DFT-PBEsol predicts that the point defect Al$_{\mathrm{i}}^{0}$ in triclinic Al$_3$P$_2$As [P1] (24 atoms per supercell, pure elements as reference) (remark: doubtful: it includes the strain energy of another functional's geometry) has a formation enthalpy of 3.29 eV.
DFT-r2SCAN gives the (100) surface plane of tetragonal Al$_6$CuPt$_2$ [I4/mmm] (8.3 Å thin film) an electron work function of 4.53 eV.
In the lab, bulk Si3N4 (amorphous) shows a band gap of 5.0 eV (298 K). DFT-PBE gives the (0001) surface plane of beta-Si$_3$N$_4$ (7.3 Å thin film) a computed band gap of 1.88 eV.
HSE06@PBE predicts that the (11$\bar{2}$0) surface plane of rhombohedral YNaS$_2$ [R$\bar{3}$m] (5.9 Å thin film) has an electron affinity χ of 2.30 eV.
DFT-PBE gives the point defect S$_{\mathrm{N}}$ (site 1 of 6) in trigonal AlGaScN$_3$ [P3m1] (dopant: S, 5.56%) (remark: doubtful: the moment doesn't fit the electron count, so bands are partly filled on this k-mesh) a total magnetization of the cell of 0.750 Bohr magnetons and a largest local magnetic moment (spin contribution) of 0.152 Bohr magnetons.
Experiment gives ZrO2 (amorphous) a mean surface energy of 0.5 J/m² (surface in air, drop solution calorimetry). MACE-MPA-0 (machine-learned potential) gives the (001) surface plane of rutile-type ZrO$_2$ (8.1 Å thin film) a surface energy γ of 1.73 J m⁻².
As measured, MoS1.5Se0.5 (alloy, P63/mmc) has an optical gap of 1.79 eV (1 layer, photoluminescence). DFT (LDA) predicts that an ultrathin sheet of monoclinic ordered MoS$_{1.5}$Se$_{0.5}$ [C2/m] (1-layer-thick film) has a computed band gap of 1.70 eV.
DFT-PBEsol predicts that a sheet of Bi3SbTa4Se16 has a computed band gap of 0.00 eV.
DFT-PBEsol gives monoclinic ordered Ta$_{0.5}$Nb$_{0.5}$P [Pc] a bulk modulus B$_0$ of 210 GPa.
DFT-PBEsol gives tetragonal VLaO$_4$ [I4$_1$/amd] an E$_f$ of -3.04 eV per atom.
DFT-r2SCAN predicts that the point defect Vac$_{\mathrm{Si}}^{0}$ (site 3 of 5) in orthorhombic ordered WGe$_{0.25}$Si$_{1.75}$ [Amm2] (supercell of 24 atoms) has a density of states within about 0.4 eV of the Fermi energy of 0.315 states/eV per atom.
DFT-PBE predicts that the (11$\bar{2}$0) surface plane of CuPt-ordered GaP$_{0.5}$As$_{0.5}$ (6.0 Å thin film) has a VBM depth below vacuum of 5.19 eV.
DFT-PBE gives the (100) surface plane of orthorhombic AlGa$_2$Sb$_3$ [Imm2] (8.8 Å thin film) a VBM depth below vacuum of 4.64 eV.
DFT-PBEsol gives the (11$\bar{2}$0) surface plane of trigonal HfSiC$_2$ [P3m1] (8.3 Å thin film) a VBM depth below vacuum of 4.02 eV.
DFT-r2SCAN predicts that an ultrathin sheet of trigonal WSSe [P$\bar{3}$m1] (1-layer-thick film) (remark: doubtful) has a VBM depth below vacuum of 5.94 eV.
vdW-DF-cx gives Ca2SeS [P4/mmm] a Hill-averaged shear modulus G$_H$ of 38.76 GPa, a polycrystalline Young's modulus (Hill) of 94.47 GPa, a Poisson's ratio (Hill) of 0.219, a speed of sound (longitudinal, polycrystalline) of 5.738 km/s, a shear sound speed (polycrystalline) of 3.443 km/s and an elastic-constant Debye temperature T$_D$ of 391.6 K.
rev-vdW-DF2 predicts that the point defect Se$_{\mathrm{Sb}}^{0}$ in a sheet of GeBiSbSe$_4$ (supercell of 28 atoms) has a distance between the outermost atomic planes of 10.61 Å, an avg. 1NN radial relaxation around the defect (+ outward, − inward) of 0.087 Å and a max. displacement of host atoms of 0.263 Å.
PBE+D3(BJ) gives NbWS4 [Pm] an a-axis lattice constant of 5.611 Å, a unit cell dimension b of 3.231 Å, a c-axis lattice parameter of 6.171 Å, a density of 6.311 g cm⁻³, an average nearest-neighbor distance ⟨d$_{NN}$⟩ of 2.417 Å and a lattice angle β of the conventional cell of 107.7 degrees.
DFT-r2SCAN predicts that the (110) surface plane of cubic CaB$_6$ [Pm$\bar{3}$m] (5.9 Å thin film) has a surface energy γ of 3.05 J m⁻².
DFT-PBEsol predicts that orthorhombic VNbTi$_2$O$_8$ [C222] has an average distance d$_{avg}$ from Nb to the 6 nearest atoms of 1.975 Å.
DFT-PBEsol predicts that the (001) surface plane of c-Na$_3$PS$_4$ (13.8 Å thin film) has an average nearest-neighbor distance ⟨d$_{NN}$⟩ of 2.345 Å, a slab thickness between the outermost nuclei of 12.89 Å and a minimum distance between any two atoms of 2.050 Å.
DFT-PBE predicts that the (110) surface plane of tetragonal NbN [I4$_1$md] (5.1 Å thin film) has a VBM depth below vacuum of 3.00 eV.
DFT (LDA) predicts that trigonal ZrRbKF$_6$ [P$\bar{3}$m1] has a computed band gap of 6.73 eV.
revPBE+D3(BJ) gives the (001) surface plane of orthorhombic Bi$_2$Ca [Cmcm] (6.8 Å thin film) an electron work function of 3.85 eV.
DFT (LDA) gives the point defect Vac$_{\mathrm{Se}}^{0}$ (site 4 of 4) in monoclinic ordered Cd$_{0.8}$Zn$_{0.2}$Se$_{0.8}$Te$_{0.2}$ [Cm] (30 atoms per supercell, pure elements as reference) (remark: doubtful: it includes the strain energy of another functional's geometry) a formation enthalpy of 3.36 eV.
DFT-PBE predicts that the point defect Li$_{\mathrm{i}}^{0}$ in trigonal AlGa$_4$InN$_6$ [P3m1] (supercell of 36 atoms) has a max. displacement of host atoms of 0.122 Å.
DFT-PBE gives the point defect Vac$_{\mathrm{O}}^{0}$ in trigonal CdSiMoO$_6$ [P312] (supercell of 27 atoms) a computed largest eigenvalue gap in the neighborhood of the Fermi level of 1.963 eV and a computed HOMO-LUMO gap of 0.000 eV.
DFT (LDA) predicts that the (11$\bar{2}$0) surface plane of trigonal GaAl$_2$P$_2$As [P3m1] (7.9 Å thin film) has a VBM depth below vacuum of 5.54 eV.
r2SCAN+rVV10 predicts that triclinic ordered Ta$_{0.5}$Nb$_{0.5}$WS$_4$ [P1] has a computed band gap of 0.00 eV.
vdW-DF-cx gives a sheet of WMoS3Se [Cm] (2 layers) (remark: doubtful) a VBM depth below vacuum of 5.76 eV.
PBE+D3(BJ) gives In substituting for Sn (site 1 of 2) in SnPtS4 [P3m1] (1 in 6) an a-axis lattice constant of 3.616 Å, a c-axis lattice parameter of 21.29 Å, an average distance from the dopant site to its 6 nearest neighbors of 2.605 Å and a ΔV/V (per-atom volumes) of -1.791 %.
As measured, NiSi (Pnma) has a formation enthalpy of -89.6 kJ/mol, or -0.464 eV/atom (298 K). DFT-r2SCAN predicts that ε-FeSi-type NiSi has an E$_f$ of -0.37 eV per atom.